DFT results

monoclinic GaSc3O6 (space group Cm) / PBE / average distance from the Sc site to the atoms in its nearest-neighbour shell: 2.098 Å
CuAu-ordered Ga2PAs (space group P-4m2) / PBEsol / average volume per atom: 21 Å3/atom
tetragonal hafnium orthosilicate (HfSiO4) (space group I41/amd) / PBEsol / average volume per atom: 11 Å3/atom [experiment: volume 10.73 Å³/atom (diffraction)]
SiC (space group P-6m2), -2% uniaxial strain along [1-100] / r2SCAN+rVV10 (remark: without LO-TO splitting) / highest optical phonon frequency at Γ: 1051 cm⁻¹ [experiment: unstrained SiC (3-layer polytype, F-43m): highest zone-centre phonon 795 cm⁻¹ (Raman)]
VMo4 (space group Fmmm) / PET-OMAD-S (machine-learned potential) / ΔH_f: -0.1 eV/atom
rhombohedral MoCo3GeSi3 (space group R3) / PBE / average volume per atom: 12 Å3/atom
ScInGa2O6 (space group R3), R3 order with 50% unlike pairs / RPBE / electron effective mass m*: 0.30 mₑ
hexagonal Ti12BCSi4 (space group P-62m), biaxially strained by +0.8% in the (0001) plane / PBE / a-axis lattice constant: 6.812 Å / unit-cell parameter c: 6.540 Å / mass per unit volume: 4.483 g cm⁻³ / mean nearest-neighbor separation: 2.484 Å / shortest Si–neighbor distance in the first coordination shell: 2.644 Å / distance from Si to its farthest first-shell neighbor: 2.660 Å
tetragonal niobium(V) oxychloride (NbOCl3) (space group P42/mnm) / LDA / average volume per atom: 21 Å3/atom [experiment: volume 23.40 Å³/atom (diffraction)]
ZrTi2N3 (space group Immm), -3% uniaxial strain along [010], other dimensions held / PBE / theoretical energy band gap: 0.0 eV
AlIn2GaO6 (space group R3) / PBEsol / m_h* (harmonic average over directions): 1.694 mₑ
cubic FeCoPd2 (space group Fm-3m) / PBEsol / DOS near E_F (about ±0.2 eV): 1.575 states/eV per atom / average Fermi velocity: 2.124 10⁵ m/s / degree of spin polarisation around E_F: -86.61 % / max. atomic spin moment m_s: 3.020 μB
rhombohedral Zr3N2 (space group R-3m) / r2SCAN+rVV10 / DOS near E_F (about ±0.2 eV): 0.437 states/eV per atom
WGeSi (space group Cm), +1% uniaxial strain along [010] / r2SCAN / average volume per atom: 14 Å3/atom
orthorhombic ordered NiGa0.5Al1.5 (space group Pmmm), under 3 GPa / WC / DOS near E_F (about ±0.2 eV): 0.492 states/eV per atom
orthorhombic LiLa4AuO8 (space group Cmmm), +1.5% uniaxial deformation along [001] / PET-OMat-S (machine-learned potential) / average volume per atom: 15 Å3/atom [experiment: unstrained LiLa4AuO8 (Cmmm): volume 14.80 Å³/atom (diffraction)]
orthorhombic NiCu3 (space group Cmmm), biaxially strained by -1.2% in the (100) plane / PBE / average volume per atom: 12 Å3/atom
monoclinic ordered PtSi0.75Ge0.25 (space group Pm), biaxially strained by +3% in the (001) plane / revTPSS / DOS near E_F (about ±0.2 eV): 0.257 states/eV per atom
fluorite-type magnesium fluoride / r2SCAN (remark: without LO-TO splitting) / highest optical phonon frequency at Γ: 416 cm⁻¹ [experiment: MgF2 (P42/mnm): highest zone-centre phonon 515 cm⁻¹ (polarized Raman scattering at room temperature)]
tetragonal LaBeSbO (space group P4/nmm) / B3LYP / theoretical smallest direct gap: 1.650 eV
monoclinic BaSrHf2O6 (space group Pm), using the BaSrTi2O6 cell parameters / PBEsol / mean nearest-neighbor separation: 2.116 Å / average of the 6 shortest interatomic distances from the Hf site: 1.977 Å
RhNiAl2 (space group P4/mmm), -2.4% biaxial strain in the (001) plane / RPBE / DOS near E_F (about ±0.2 eV): 0.408 states/eV per atom / average Fermi velocity: 4.943 10⁵ m/s / elastic strain energy: 6.946 meV atom⁻¹ / direction-averaged in-plane stress σ_ip (positive for tension): -3.635 GPa
zinc-blende BP (space group F-43m), -2% uniaxial strain along [110] / r2SCAN / elastic strain energy: 6.177 meV atom⁻¹ / uniaxial stress (tension positive): -8.451 GPa
MnFe2Co3Ni6 (space group Pmm2) / PBEsol / mass per unit volume: 9.049 g cm⁻³ / mean nearest-neighbor separation: 2.447 Å / a-axis lattice constant: 3.494 Å / b: 3.528 Å / unit-cell parameter c: 10.36 Å / average of the 12 shortest interatomic distances from the Co site: 2.469 Å
trigonal Ag2CoAl (space group P3m1) / LDA (VWN) / DOS near E_F (about ±0.2 eV): 0.673 states/eV per atom / average Fermi velocity: 3.841 10⁵ m/s / degree of spin polarisation around E_F: -34.29 %
monoclinic vanadia (V2O5) (space group Cm) / r2SCAN / average volume per atom: 12 Å3/atom [experiment: V2O5 (Pmmn): volume 12.65 Å³/atom (diffraction)]
monoclinic Ga5AlN6 (space group Cm), under 2.5 GPa / HSE06@PBE / theoretical smallest direct gap: 3.410 eV
orthorhombic InAl5P6 (space group Pmm2) / PET-MAD-S 1.6 (machine-learned potential) / bulk modulus B: 77 GPa
tetragonal tungsten disilicide / PBE / mass per unit volume: 9.714 g cm⁻³ / mean nearest-neighbor separation: 2.613 Å / a-axis lattice constant: 3.229 Å / unit-cell parameter c: 7.869 Å / smallest separation between any tungsten atom and another atom: 2.629 Å [experiment: density 9.75 g/cm³ (MoSi2 type (C11b), X-ray density), a = 3.218, c = 7.896 Å (MoSi2 type)]
monoclinic HfRuV2S8 (space group P2/m) / MACE-MPA-0 (machine-learned potential) / lowest optical phonon frequency at Γ (imaginary shown as negative): 56.95 cm⁻¹
orthorhombic Hf2SnGeO8 (space group Immm), biaxially strained by -2.4% in the (001) plane / MACE-MPA-0 (machine-learned potential) / elastic strain energy: 23.92 meV atom⁻¹ / direction-averaged in-plane stress σ_ip (positive for tension): -14.12 GPa
GaAlO3 (space group R-3) / HSE06@PBE / theoretical smallest direct gap: 6.011 eV [experiment: GaAlO3 (alloy, R-3c): band gap 6.45 eV (film, XPS energy-loss onset)]